DFT results

We ran revTPSS on Ti2NbCAs2 (P3m1) and found that its theoretical E$_{g}$ is 0.00 eV.
Measurements on unstrained ZnS (10-layer polytype, P63mc) find a = 3.824, c = 31.2 Å (diffraction). Measurements on unstrained ZnS (phase not stated) find a density of 4.09 g/cm³ (300 K). When 10H-ZnS ((10$\bar{1}$0) plane strained biaxially by +1%) is calculated with PBE, the unit-cell parameter c is 31.76 Å, the mass per unit volume is 3.962 g/cm³, the average nearest-neighbor distance is 2.360 Å, the d$_{min}$(S–first shell) is 2.360 Å, the longest S–neighbour distance in the first coordination sphere is 2.376 Å and the out-of-plane strain ε$_{⊥}$ for the (10$\bar{1}$0) orientation is -0.750 %.